Cs2NiMnF6 (R-3m)
functional: r2SCAN
volume: 16 Å³/atom

Co$_{5}$Na$_{2}$I$_{12}$ (P2/m)
functional: r2SCAN+U
volume: 35 Å³/atom

NaLiCl2 (I41/amd)
functional: r2SCAN0
volume: 19 Å³/atom

Fe$_{8}$Co$_{3}$ZnO$_{16}$ (Pm)
functional: r2SCAN+U
volume: 11 Å³/atom

Cd$_{2}$LuYb (Fm$\bar{3}$m)
functional: r2SCAN
volume: 25 Å³/atom

CrTeO3 (#62)
functional: r2SCAN+U
volume: 13 Å³/atom

PdMnRb$_{2}$F$_{6}$ (P4/mmm)
functional: r2SCAN+U
volume: 16 Å³/atom

Na$_{4}$GeO$_{4}$ (P$\bar{4}$2$_{1}$c)
functional: r2SCAN
volume: 13 Å³/atom

GaY (Cmcm)
functional: r2SCAN
volume: 24 Å³/atom
experimental value: volume 23.79 Å³/atom (diffraction)

Ni$_{2}$SbTe (P$\bar{6}$m2)
functional: r2SCAN
volume: 18 Å³/atom

scheelite YLiF$_{4}$
functional: HSE06
volume: 12 Å³/atom
experimental value: volume 11.93 Å³/atom (diffraction)

CoMnS2 (R3m)
functional: r2SCAN
volume: 19 Å³/atom